DFT results

Formula  Space group  Case  Method  Calculated E_gap [eV]  measured
Tl2Al3P3S3  Pmm2  -  N12-SX  1.74  -
CaIrGaSn  Cmc21  at 0.5 GPa  DFT-HSE06  0.00  -
tetragonal BaAuP  #119  -  DFT-HSE06  0.00  -
tetragonal IrPtAg₃Al₅  #99  constrained to the IrPtNi₃Al₅ lattice  DFT-HSE06  0.00  -
cubic La₃Li₃Bi₄  #220  -  PBEsol0  1.27  -
monoclinic CuAgBiO₃  #7  -  HSE12s+SOC  0.44  -
monoclinic Si  #12  (010) biaxial strain, ε = +2.4%  rMS-RPBEl  0.92  unstrained Si (α): band gap = 1.1 eV
monoclinic VAu₄  #12  shear strain of +3.6% between the [010] and [100] directions  DFT-r2SCAN  0.00  -
trigonal NiTi  #147  shear strain of +1.12% between the [0001] and [11̄00] directions  DFT-PBEsol  0.00  unstrained NiTi (phase not stated): band gap = 0 eV (metallic, no gap)
monoclinic Ca₂GeS₄  #11  +1.2% [001] uniaxial strain  SCAN+rVV10  2.56  -
cubic La₃Cu₃Sb₄  #220  (110) biaxial strain, ε = -1.5%  DFT-HSE06  0.50  -
CO2  Pbcn  -  HSE06+D3  8.34  -
rhombohedral KSmS₂  #166  -  DFT-HSE06  0.00  -
CaN6  Fddd  -  B3PW91  5.12  -
monoclinic Pb₅Se₅S  #12  -  DFT-HSE06  0.00  -
rhombohedral HgInAsSe  #160  -  MN15  1.00  -
orthorhombic RhNiPt₂Al₄  #44  -1.6% [010] uniaxial strain  DFT-PBEsol  0.00  -
C8H4N2  P21/c  at 0.5 GPa  rVV10  3.02  -
Hf4PtSe5Te5  P3m1  -  rMS-RPBEl  0.00  -
PbFI  -  2D slab, uniaxially strained in-plane by +1%, normal to a shortest lattice vector  rMS-RPBEl  2.63  -
orthorhombic Cd₃CaO₄  #65  -  DFT-PBEsol  0.17  -
cubic C₄H₁₂Br₄FeAs  #216  at p = 1 GPa  evGW0@r2SCAN  5.59  -
monoclinic Hg₂Be₃Se₃Te₂  #8  -  DFT-r2SCAN  0.82  -
tetragonal YNi₂B₂C  #139  shear strain of +1.5% between the [001] and [100] directions  DFT-r2SCAN  0.00  unstrained YNi2B2C (I4/mmm): band gap = 0 eV (a metal, no gap)
orthorhombic Au₂CdGeS₄  #31  (100) biaxial strain, ε = +1.6%  GLLB-SC  2.15  -
V2RuPt  Cmmm  -  BLYP  0.00  -
monoclinic Ga₂Te₅  #15  -  r2SCAN+rVV10  0.68  Ga2Te5 (I4/m): smallest direct gap = 1.36 eV (film, optical absorption corrected for scattering)
hexagonal La₂O₃  -  shear strain of +4.5% between the [11̄00] and [0001] directions  DFT-PBEsol  3.73  unstrained La2O3 (P-3m1): band gap = 6.0 eV
tetragonal Y₂TiNiSi₂  #115  -  DFT-r2SCAN  0.00  -
Sr3RuO6  C2/m  -1.5% uniaxial strain along [100], other dimensions held  PBEsol+DMFT  0.00  -
rhombohedral Lu₂SiSe  #166  -  HISS  0.00  -
KCN5O2  Cc  -  DFT-HSE06  4.33  -